Simulation summary

According to r2SCAN, Rh<sub>3</sub>Sc<sub>2</sub>Zr<sub>2</sub> [No. 166] has a volume of 19.2 Å³ per atom. According to r2SCAN, Au<sub>2</sub>Cu<sub>3</sub>La<sub>2</sub> [No. 12] has a volume of 21.3 Å³ per atom. At the r2SCAN level, AgLa<sub>2</sub>Mg<sub>4</sub>Rh [No. 38] shows a volume of 24.3 Å³ per atom. According to r2SCAN, Y4MgAu [F-43m] has a volume of 28.7 Å³ per atom. At the r2SCAN level, CaZn<sub>2</sub> [No. 191] shows a volume of 21.5 Å³ per atom. At the r2SCAN level, V10Ge3Si3 [Fmm2] shows a volume of 13.4 Å³ per atom. At the r2SCAN level, YFe6Ge6 [P6/mmm] shows a volume of 14.3 Å³ per atom. According to r2SCAN, Ca<sub>2</sub>CeN<sub>4</sub>Th [No. 10] has a volume of 16.3 Å³ per atom. According to r2SCAN, Ag<sub>3</sub>CuO<sub>2</sub> [No. 166] has a volume of 16.6 Å³ per atom. At the r²SCAN+rVV10 level, BaMnPbS<sub>3</sub> [No. 63] shows a volume of 26.4 Å³ per atom. According to r2SCAN, As<sub>4</sub>Ca<sub>3</sub>Ga<sub>2</sub> [No. 15] has a volume of 24.3 Å³ per atom. At the r²SCAN+rVV10 level, Na2ScPaTe4 [P2/m] shows a volume of 30.1 Å³ per atom. At the r2SCAN level, CaMgZn<sub>17</sub> [No. 160] shows a volume of 15.5 Å³ per atom. At the r²SCAN+U level, CuTi(PO4)2 [P21/m] shows a volume of 11.7 Å³ per atom. According to r²SCAN+rVV10, C<sub>11</sub>H<sub>14</sub>O<sub>3</sub>S<sub>2</sub> [No. 4] has a volume of 9.7 Å³ per atom. At the r2SCAN level, AgBiCr2O8 [P-3m1] shows a volume of 15.9 Å³ per atom. Experiment gives AgBiCr2O8 (I-4) a volume of 12.94 Å³/atom (diffraction). At the r2SCAN level, BiCrS<sub>2</sub> [No. 13] shows a volume of 22.0 Å³ per atom. According to r2SCAN, MnPtRhO6 [P-31c] has a volume of 9.9 Å³ per atom. According to r2SCAN, Li<sub>3</sub>O<sub>6</sub>Rh<sub>2</sub>Sc [No. 12] has a volume of 9.5 Å³ per atom. According to r2SCAN, CuHfY [No. 63] has a volume of 21.4 Å³ per atom. According to r²SCAN+rVV10, BrH<sub>2</sub>I<sub>3</sub>Pr<sub>2</sub> [No. 156] has a volume of 27.9 Å³ per atom. According to r²SCAN+U, double perovskite CoLa<sub>2</sub>O<sub>6</sub>Ti has a volume of 12.4 Å³ per atom. According to r2SCAN, F<sub>4</sub>HgRa [No. 15] has a volume of 19.1 Å³ per atom. At the r2SCAN level, CoRuSiV [No. 216] shows a volume of 12.2 Å³ per atom. At the r2SCAN level, AsCa<sub>3</sub>O<sub>6</sub> [No. 36] shows a volume of 14.1 Å³ per atom. At the r2SCAN level, MnNiRh<sub>6</sub> [No. 123] shows a volume of 13.4 Å³ per atom. According to r²SCAN+rVV10, Li<sub>3</sub>S<sub>3</sub>SeTa [No. 160] has a volume of 27.6 Å³ per atom. At the r²SCAN+U+rVV10 level, Br<sub>2</sub>ClKMn [No. 123] shows a volume of 28.3 Å³ per atom. At the r2SCAN level, AgLaNiP<sub>2</sub> [No. 129] shows a volume of 17.5 Å³ per atom. At the r²SCAN+U level, Ba<sub>3</sub>NiO<sub>9</sub>Os<sub>2</sub> [No. 164] shows a volume of 13.1 Å³ per atom. According to r²SCAN+rVV10, I<sub>6</sub>In<sub>3</sub>Na<sub>2</sub>Rb [No. 12] has a volume of 39.8 Å³ per atom. According to r²SCAN+rVV10, CuC<sub>10</sub>N<sub>2</sub>H<sub>8</sub>Cl<sub>4</sub> [No. 2] has a volume of 12.3 Å³ per atom. When it is measured, the volume is 13.16 Å³/atom (150 K, diffraction).